Calculations on BeCo2Si in Fm-3m with DFT (PBEsol) yield a V/N of 9.3 Å3/atom.
Calculations on Cu3AsSe4 in Fmm2 with r2SCAN meta-GGA yield a V/N of 21.4 Å3/atom.
Calculations on rhombohedral InGa2AlS6 in R3 with r2SCAN meta-GGA yield a V/N of 18.9 Å3/atom.
With DFT (PBE), we obtain for rhombohedral TiTaCAl in R3m a V/N of 14.3 Å3/atom.
Calculations on In3Al2As4Sb in P1 with PET-MAD-S 1.6 (machine-learned potential) yield a V/N of 27.4 Å3/atom.
With MACE-MPA-0 (machine-learned potential), we obtain for monoclinic AlGaO3 in C2/m a V/N of 10.2 Å3/atom.
With PBE+D3(BJ), we obtain for orthorhombic ZrPbPBr in Pmn21 a V/N of 24.6 Å3/atom.
With PET-OMat-S (machine-learned potential), we obtain for monoclinic Al2AsSb in Cm a V/N of 21.2 Å3/atom.
Calculations on cubic SrTiO3 with rigid-ion Morse (force field) yield a V/N of 12.1 Å3/atom. Experimentally, SrTiO3 (Pm-3m) has a volume of 11.91 Å³/atom (diffraction).
With DFT (PBEsol), we obtain for Pb2Al3GaO8 in P1 a V/N of 14.4 Å3/atom.
With GFN1-xTB (tight binding), we obtain for Ga3AsP2 in Cmc21 a V/N of 22.9 Å3/atom.
With PET-OMAD-S (machine-learned potential), we obtain for VCoSi in Pnma a V/N of 11.7 Å3/atom. As measured, it has a volume of 12.23 Å³/atom (293 K, diffraction).
Calculations on orthorhombic Cd3ZnTe4 in Amm2 with AM05 yield a V/N of 32.7 Å3/atom.
Calculations on hexagonal Pd3Zn in P63/mmc with DFT-LDA yield a V/N of 13.8 Å3/atom.
With MACE-MPA-0 (machine-learned potential), we obtain for LiNaAg2O2 in C2/c a V/N of 14.8 Å3/atom.
Calculations on rhombohedral Ba4HgCdSn2 in R-3m with r2SCAN+rVV10 yield a V/N of 36.9 Å3/atom.
Calculations on cubic CoAl3 in Pm-3m with MEAM (force field) yield a V/N of 13.8 Å3/atom.
Calculations on rhombohedral Ca2Pt3O8 in R-3m with DFT (PBE) yield a V/N of 13.6 Å3/atom. When Ca2Pt3O8 (R-3m) is measured, the volume is 13.13 Å³/atom (diffraction).
Calculations on cubic VNiSi in F-43m with DFT (PBEsol) yield a V/N of 13.3 Å3/atom.
With r2SCAN meta-GGA, we obtain for orthorhombic Ta2NbSi6 in C222 a V/N of 14.5 Å3/atom.
With r2SCAN meta-GGA, we obtain for tetragonal BaSrMoO4 in I4mm a V/N of 14.8 Å3/atom.
Calculations on tetragonal PbCaTi2O6 in I-42m with DFT (PBE) yield a V/N of 12.0 Å3/atom.
With PBE+D3(BJ), we obtain for CsAgO in I4/mmm a V/N of 27.1 Å3/atom. In the lab, CsAgO (I4/mmm) shows a volume of 26.96 Å³/atom (diffraction).
Calculations on monoclinic Sc3In2GaN6 in C2/m with SevenNet-l3i5 (machine-learned potential) yield a V/N of 11.8 Å3/atom.